Computed values

Within DFT (r2SCAN), AgSnSb in F-43m is found to have a longitudinal speed of sound in a polycrystal of 3.125 km/s, a transverse speed of sound in a polycrystal of 0.941 km/s and an elastic Debye temperature of 107.4 K.
FeIr3Ni2 in Cmmm (fixed FeCo3Ni2 cell) was studied in DFT (r2SCAN), where its longitudinal speed of sound in a polycrystal equals 6.532 km/s, its transverse speed of sound in a polycrystal equals 3.352 km/s and its elastic Debye temperature equals 504.5 K.
Within PET-OMAD-S+D3(BJ) (machine-learned potential), Ti4IrRh3As4 in P-43m (fixed Hf4IrRh3As4 cell) is found to have a longitudinal speed of sound in a polycrystal of 4.988 km/s, a transverse speed of sound in a polycrystal of 2.580 km/s and an elastic Debye temperature of 329.5 K.
Rh7Zn in Fm-3m was studied in GFN1-xTB (tight binding), where its longitudinal speed of sound in a polycrystal equals 4.884 km/s, its transverse speed of sound in a polycrystal equals 2.637 km/s and its elastic Debye temperature equals 362.9 K.
Within PET-OMat-S (machine-learned potential), Ir7Sn in Fm-3m is found to have a longitudinal speed of sound in a polycrystal of 5.075 km/s, a transverse speed of sound in a polycrystal of 2.843 km/s and an elastic Debye temperature of 381.1 K.
Within PET-OMat-S (machine-learned potential), TaMo in Fd-3m (on the lattice of WMo) is found to have a longitudinal speed of sound in a polycrystal of 5.197 km/s, a transverse speed of sound in a polycrystal of 2.353 km/s and an elastic Debye temperature of 313.6 K.
Within PET-OMat-S (machine-learned potential), sulphur in Pm-3m (P = 1.5 GPa) is found to have a longitudinal speed of sound in a polycrystal of 6.183 km/s, a transverse speed of sound in a polycrystal of 2.618 km/s and an elastic Debye temperature of 343.0 K. Measurements on S (Fddd) at ambient pressure find a Debye temperature of 187.5 K (single crystal, from elastic constants, ultrasonic wave velocities).
Within DFT-PBEsol, Co3Pb in Cmcm is found to have a longitudinal speed of sound in a polycrystal of 3.901 km/s, a transverse speed of sound in a polycrystal of 1.630 km/s and an elastic Debye temperature of 230.8 K.